formula; space group; case; method; cell volume per atom [Å3/atom]; experimental value
2H-tungsten diselenide; -; -; PET-OMat-S+D3(BJ) (machine-learned potential); 20.0; volume 20.15 Å³/atom (diffraction)
MoSnO4; P213; -; DFT-HSE06; 18.0; -
cubic niobium monoxide; Pm-3m, no. 221; at 5 GPa; PET-OMAD-S (machine-learned potential); 12.0; NbO (Pm-3m) at ambient pressure: volume 12.44 Å³/atom (diffraction)
orthorhombic ZrHf3N2; Amm2, no. 38; -; DFT-PBEsol; 15.2; -
monoclinic TeCl3; Cm, no. 8; -; r2SCAN+D3(BJ); 30.0; -
monoclinic PbSi2Ge2; Cm, no. 8; -; SOGGA; 24.2; -
orthorhombic RhCr; Pmma, no. 51; -; DFT-HSE06; 12.3; -
rhombohedral Co3NiGeSi3; R3, no. 146; -; N12; 11.1; -